Calculated properties

hexagonal Na3Al3Ga2N6 [P-6, #174] was studied in PBEsol, where its DOS near EF (about ±0.4 eV) equals 0.240 states/eV per atom.
Within r2SCAN, Pb2BiSbTe5 [P1] is found to have a ρ of 6.949 g/cm3, a mean nearest-neighbour distance of 2.973 Å, an a of 7.820 Å, a unit-cell edge length b of 7.937 Å, a cell length c of 11.88 Å and a ⟨d⟩ from the Pb site to its 6 NNs of 3.257 Å.
Ba2Rh2Zn [R-3m] was studied in r2SCAN, where its DOS near EF (about ±0.2 eV) equals 0.680 states/eV per atom.
Within WC, hexagonal strontium oxide (SrO) [P6_3/mmc, #194] is found to have a direction-averaged hole mass mh (harmonic mean) of 0.770 m0 and a median ħω of optical transitions of 8.074 eV.
Within MACE-MPA-0 (machine-learned potential), CoNiCu [P4/nmm] is found to have an E_f of -0.04 eV/atom.
orthorhombic Mg2HgS2Te [Cmc2_1, #36] was studied in r2SCAN, where its E_f equals -1.05 eV/atom.
Within MACE-MPA-0 (machine-learned potential), magnetite (Fe3O4) [Fd-3m] (+2% uniaxial strain along [110], other dimensions held) is found to have an E_strained − E_unstrained of -15.11 meV per atom and a uniaxial tensile stress (negative in compression) of 1.227 GPa.
Within r²SCAN+rVV10, orthorhombic Co2Pt [Cmcm, #63] ([100] axis strained uniaxially by -1.2%) is found to have a DOS near EF (about ±0.2 eV) of 0.603 states/eV per atom, a spin polarization near the Fermi level of -57.29 %, a maximum site-projected spin moment of 2.014 Bohr magnetons, an orbital moment of the most magnetic element of 0.049 Bohr magnetons, an E_strained − E_unstrained of 1.053 meV per atom and a uniaxial tensile stress (negative in compression) of -2.123 GPa.
tetragonal Fe3CoNi12 [P4/mmm, #123] was studied in PET-OMat-S (machine-learned potential), where its lowest optical-branch frequency at the BZ center (negative for an imaginary mode) equals 87.43 cm^-1.
Within HSE06, cubic CaTlO3 [Pm-3m, #221] is found to have a DOS near EF (about ±0.2 eV) of 0.119 states/eV per atom.
Within HSE06, pyrite-type platinum dioxide is found to have a computed Eg of 1.18 eV. Experiment gives PtO2 (P-3m1) a band gap of 1.8 eV (nanostructure, quoted from Jin et al.).
Within PBE0, La3Cu3Sb4 [I-43d] (+1.5% biaxial strain in the (110) plane) is found to have an onset energy of strong light absorption (abs. coeff. 10/μm) of 1.822 eV, a reflectance (589 nm) of 49.09 %, an index of refraction n for 589 nm light of 5.494, a k at 589 nm of 0.996, an index of refraction n for 193 nm light of 1.500 and a k at 193 nm of 2.506.
Within revTPSS, tetragonal WVO4 [I4_1md, #109] is found to have a DOS near EF (about ±0.4 eV) of 0.381 states/eV per atom.
Within r2SCAN, monoclinic La8Cu2Ag [C2/m, #12] ((010) biaxial strain, ε∥ = -2.4%, ε⊥ = 0) is found to have a mean nearest-neighbour distance of 2.934 Å, a distance from lanthanum to the closest atom in its first coordination shell of 2.808 Å and a longest La bond length in the first coordination shell of 3.778 Å.
Within PET-MAD-S 1.6 (machine-learned potential), monoclinic In3Ga4P6As [Cm, #8] (-1.5% (100) biaxial strain) is found to have an E_strained − E_unstrained of 4.492 meV per atom and a half-trace of the in-plane stress tensor (compression negative) of -2.150 GPa.
Within r2SCAN, tetragonal ScSnO [P4/nmm, #129] is found to have an E_f of -2.22 eV/atom.